Calculated properties

Li4HF3 (space group Pm-3m) was studied in DFT (PBEsol), where its bulk modulus equals 62 GPa.
Within evGW0@r²SCAN, Ga6Al2Se5S3 (space group P3m1) (external pressure of 4 GPa) is found to have a theoretical band gap of 1.59 eV.
Within HSE06+D3, SnPt2S3Se3 (space group P3m1) (-0.8% equibiaxial strain in (0001)) is found to have a lattice constant a of 3.615 Å, a lattice constant c of 16.92 Å, a density of 7.303 g/cm³, a mean distance to the nearest neighbour of 2.487 Å, a shortest distance from Sn to its first shell of neighbours of 2.645 Å and a longest distance from Sn to its first shell of neighbours of 2.649 Å.
Within DFT (PBEsol), In2GaBNP3 (space group P1) (+1% equibiaxial strain in (010)) (remark: doubtful: the gap is so narrow that the bands may be inverted) is found to have a hole mass (harmonic mean over directions) of 0.216 m_e.
MnSnSb2O8 (space group Cmmm) was studied in r²SCAN+rVV10 (remark: not the ground state), where its net moment equals 0.41 μB per atom.
KNbO3 (space group Amm2) was studied in DFT (PBEsol), where its volume equals 12.8 Å³ per atom. In the lab, it shows a volume of 12.94 Å³/atom (diffraction).
MnBSn (space group P21/m) was studied in r²SCAN+rVV10 (remark: doubtful: it includes the strain energy of another functional's geometry), where its energy of formation equals 0.38 eV per atom.
Within rSCAN, PdPt3Si4 (palladium platinum silicide) (space group P-1) is found to have a density of states within about 0.4 eV of the Fermi level of 0.235 states/eV per atom.
Within r²SCAN+rVV10, TiCoPtAl (space group I-4m2) is found to have a volume of 13.5 Å³ per atom.
intermetallic Ta3Fe2Au (space group P4/mmm) was studied in BLYP, where its density of states within about 0.2 eV of the Fermi level equals 0.931 states/eV per atom.
Within r2SCAN meta-GGA, MgSiS3 (space group C2/c) is found to have a volume of 19.9 Å³ per atom.
Within DFT (PBEsol), ScInSe2 (scandium indium selenide) (space group R-3m) is found to have a lowest optical phonon at the zone centre (negative if imaginary) of 52.39 cm⁻¹.
Within DFT-LDA, 1T-platinum disulfide (remark: doubtful: it relaxed to a cell whose proportions differ from the given one's by over 8%) is found to have an energy of formation of -0.55 eV per atom. Experiment gives PtS2 (P-3m1) a formation enthalpy of -26.7 kcal/mol, or -0.386 eV/atom (CdI2 type, 298 K).
Within r²SCAN+SOC, intermetallic HfTiNbSn (space group P4mm) (+1.6% equibiaxial strain in (001)) is found to have a volume of 19.8 Å³ per atom.
Within vdW-DF-cx, Ag2CoSiTe4 (space group I-42m) ((001) plane strained biaxially by +2.4%, remaining dimensions unchanged) is found to have a density of states within about 0.2 eV of the Fermi level of 0.531 states/eV per atom, a spin polarisation near the Fermi level of -68.00 % and a largest spin moment on one atom of 2.224 μB.
Ca2AlTaO6 (calcium aluminum tantalum oxide) (space group Fm-3m) (same cell size and shape as Sr2AlTaO6) was studied in DD-r²SCANH, where its theoretical band gap equals 6.03 eV.
Within HSE06 hybrid DFT, Mn5CuGe2 (space group Amm2) (-1% uniaxial strain along [010]) is found to have a theoretical band gap of 0.00 eV.
Within DFT (PBEsol), intermetallic Fe9Al2In (space group P-3m1) is found to have a bulk modulus of 181 GPa.
V2Pt2Se5Te3 (space group P3m1) was studied in rVV10, where its net moment equals 0.21 μB per atom.
intermetallic Fe2MnNi (space group Fm-3m) (same cell size and shape as Fe2MnPt) was studied in WC, where its density of states within about 0.2 eV of the Fermi level equals 1.138 states/eV per atom, its mean Fermi velocity equals 2.301 10⁵ m/s, its spin polarisation near the Fermi level equals -59.31 % and its largest spin moment on one atom equals 2.986 μB.
SiGeO4 (space group I-4) (shear strain of +3.6% between the [100] and [001] directions) was studied in r2SCAN meta-GGA, where its energy relative to the unstrained cell equals 1.504 meV/atom and its shear stress equals 0.839 GPa.
Within LAK, HfAs2 (hafnium diarsenide) (space group Pnma) is found to have a theoretical band gap of 0.00 eV.
Within DFT (PBEsol), MgZrTe2 (magnesium zirconium telluride) (space group P63/mmc) (external pressure of 0.5 GPa) (remark: doubtful: the gap is so narrow that the bands may be inverted) is found to have a hole mass (harmonic mean over directions) of 0.764 m_e.
Within r²SCAN+rVV10, Sb2As2Te3 (space group Pm) is found to have a density of states within about 0.4 eV of the Fermi level of 0.164 states/eV per atom.